| Formula | Symmetry | Functional | Remark | Result | expt. |
|---|---|---|---|---|---|
| Ra2AcRuO6 | C2/m | HSE | - | theoretical Eg^dir 2.59 eV | - |
| GaPO4 | Cc | HSE | - | theoretical Eg^dir 6.75 eV; theoretical band gap with SOC 6.57 eV | GaPO4 (P3121): band gap 7.1 eV |
| Na2HgAuBr6 | P1 | HSE | - | theoretical Eg^dir 1.30 eV | - |
| triclinic C₆H₈CaN₂O₈S₂ | P1̄ | HSE | - | theoretical Eg^dir 3.56 eV; theoretical band gap with SOC 3.54 eV | - |
| triclinic C₁₇H₁₅ClN₂O₅ | P1̄ | HSE | - | theoretical Eg^dir 2.79 eV; theoretical band gap with SOC 2.79 eV | - |
| monoclinic Sc₂PuI₆ | C2/m | HSE | - | theoretical Eg^dir 0.56 eV | - |
| AgTaS3 | Cmcm | HSE | - | theoretical Eg^dir 0.81 eV; theoretical band gap with SOC 0.40 eV; theoretical direct band gap with SOC 0.82 eV | - |
| monoclinic NiS₆F₂ | C2/m | HSE | - | theoretical Eg^dir 2.94 eV; theoretical band gap with SOC 2.59 eV | - |
| tetragonal BaMn₂P₂ | I4/mmm | GW (G0W0 from r²SCAN) | - | theoretical Eg^dir 0.82 eV; theoretical band gap with SOC 0.53 eV; quasiparticle residue at the top of the valence band 0.69; QP renormalization factor Z_CBM 0.74 | - |
| TiVO4 | Cmmm | r²SCAN+U | - | theoretical Eg^dir 1.11 eV | - |
| trigonal La₂GeBr₂ | P3̄m1 | r²SCAN+rVV10 | - | theoretical Eg^dir 0.62 eV | - |
| monoclinic C₂₁H₁₅BrO | Cc | r²SCAN+rVV10 | - | theoretical Eg^dir 2.31 eV | - |
| Ca3PbS4 | Pmmm | HSE | - | theoretical Eg^dir 2.85 eV; theoretical band gap with SOC 2.08 eV; theoretical direct band gap with SOC 2.08 eV | - |
| monoclinic C₁₂H₁₂N₄ | C2/c | HSE | - | theoretical Eg^dir 1.88 eV; theoretical band gap with SOC 1.88 eV | - |
| CaLaCoO4 | I4mm | HSE | - | theoretical Eg^dir 3.09 eV; theoretical band gap with SOC 2.75 eV | - |
| orthorhombic CsLuMnSe₃ | Cmcm | HSE | - | theoretical Eg^dir 3.10 eV | - |
| hexagonal Na₆MoN₄ | P6₃mc | r²SCAN | - | theoretical Eg^dir 2.16 eV | - |
| orthorhombic BaMgZnO₃ | Cmcm | HSE | - | theoretical Eg^dir 3.95 eV; theoretical band gap with SOC 3.93 eV | - |
| triclinic C₆H₃B₃F₉K₃ | P1̄ | HSE | - | theoretical Eg^dir 5.78 eV; theoretical band gap with SOC 5.77 eV | - |
| hexagonal CmF₃ | P6₃/mmc | r²SCAN | - | theoretical Eg^dir 5.82 eV | - |
| M-LiTa₃O₈ | - | HSE | - | theoretical Eg^dir 5.08 eV; theoretical band gap with SOC 4.96 eV; theoretical direct band gap with SOC 5.06 eV | - |
| triclinic C₁₃H₁₁N₃O₂Os | P1̄ | HSE | - | theoretical Eg^dir 3.11 eV; theoretical band gap with SOC 3.03 eV; theoretical direct band gap with SOC 3.09 eV | - |
| monoclinic Pb₃(SeO₃)₂I₂ | C2/c | HSE | - | theoretical Eg^dir 3.67 eV; theoretical band gap with SOC 3.15 eV; theoretical direct band gap with SOC 3.20 eV | - |
| orthorhombic C₇H₃NO₆U | P2₁2₁2₁ | HSE | - | theoretical Eg^dir 4.69 eV; theoretical band gap with SOC 4.44 eV; theoretical direct band gap with SOC 4.45 eV | - |
| inverse spinel MgGa₂O₄ | Imma | GW (G0W0 from r²SCAN) | - | theoretical Eg^dir 5.47 eV; quasiparticle residue at the top of the valence band 0.79; QP renormalization factor Z_CBM 0.85; theoretical band gap with SOC 5.47 eV; theoretical direct band gap with SOC 5.47 eV | - |
| monoclinic LiRhF₅ | C2/c | HSE | - | theoretical Eg^dir 2.46 eV | - |
| orthorhombic Ca₂SnO₄ | Pbam | HSE | - | theoretical Eg^dir 4.57 eV; theoretical band gap with SOC 4.50 eV; theoretical direct band gap with SOC 4.57 eV | band gap 5.05 eV |
| orthorhombic Nd₂Ti₃O₈Cl₂ | Pbcn | r²SCAN | 4f levels left out | theoretical Eg^dir 3.50 eV | - |
| monoclinic Rb₂PmPuTe₄ | P2/m | HSE | 4f levels left out | theoretical Eg^dir 1.90 eV | - |
| triclinic C₁₈H₂₀N₄ | P1̄ | HSE | - | theoretical Eg^dir 4.26 eV; theoretical band gap with SOC 4.17 eV | - |
| K3SmDy2S6 | C2/m | HSE | 4f levels left out | theoretical Eg^dir 3.59 eV | - |
| trigonal Rb₂ZrF₆ | P3̄m1 | r²SCAN | - | theoretical Eg^dir 7.61 eV | - |